Computed values

Q: What does PBEsol give for the Ta_W defect in WGe2 (I4/mmm) (x_Ta = 20%)?
A: The density of states within about 0.4 eV of the Fermi level is 0.328 states/eV per atom.

Q: What does PBE give for the Sn_Al defect in MoSi2-type Cr2Al (1 out of 9)?
A: The density of states within about 0.4 eV of the Fermi level is 0.798 states/eV per atom.

Task: estimate the BLYP result for the rock-salt ScS (110) surface (Fm-3m) (film thickness 3.6 Å).
Answer: density of states within about 0.2 eV of the Fermi level 1.064 states/eV per atom

Q: What does PBE give for InBi (P4/nmm)?
A: The lattice constant a is 4.978 Å, the lattice constant c is 5.010 Å, the density is 8.661 g/cm³, the mean distance to the nearest neighbour is 3.179 Å and the shortest distance between two atoms is 3.179 Å.
When it is measured, a = 5.005, c = 4.771 Å (anti-PbO type).

Task: estimate the PBEsol result for the (110) surface of L10 NiFe (P4/mmm) (3.5 Å film).
Answer: work function 4.73 eV

Q: What does r²SCAN+D4 give for the cubic Na3SbSe4 (001) surface (I-43m) (film thickness 18.5 Å)?
A: The ionization potential is 5.94 eV.

Task: estimate the PET-OMat-S (machine-learned potential) result for the W_Mo defect in MoRu2Al (Fm-3m) (1 out of 8).
Answer: substitution energy -0.07 eV

Task: estimate the PBEsol+D3(BJ) result for the AuCu (11-20) surface (P-6m2) (film thickness 4.3 Å).
Answer: computed band gap 0.00 eV

Task: estimate the PBEsol result for AlInGa2P4 (I-42m).
Answer: density 3.930 g/cm³, mean distance to the nearest neighbour 2.383 Å, lattice constant a 5.547 Å, lattice constant c 11.12 Å, mean distance from In to its 4 nearest neighbours 2.521 Å and mean distance from Al to its 4 nearest neighbours 2.360 Å

Q: What does optB88-vdW give for the In_Sn defect in Ba2SnO4 (Pbam) (1 out of 4) (remark: doubtful: the moment doesn't fit the electron count, so bands are partly filled on this k-mesh)?
A: The net spin moment of the cell is 0.778 μB and the largest spin moment on one atom is 0.112 μB.

Task: estimate the PBEsol result for the HfO2 (100) surface (P4_2/nmc) (film thickness 5.3 Å).
Answer: computed smallest direct gap 2.559 eV
In experiments on bulk HfO2 (monoclinic, P21/c), the smallest direct gap is 5.61 eV (powder, 300 K, diffuse reflectance).

Task: estimate the r2SCAN result for the V_Hg⁰ defect in potarite (PdHg) (P4/mmm) (in the palladium-rich limit, using a cell of 32 atoms).
Answer: formation energy 0.48 eV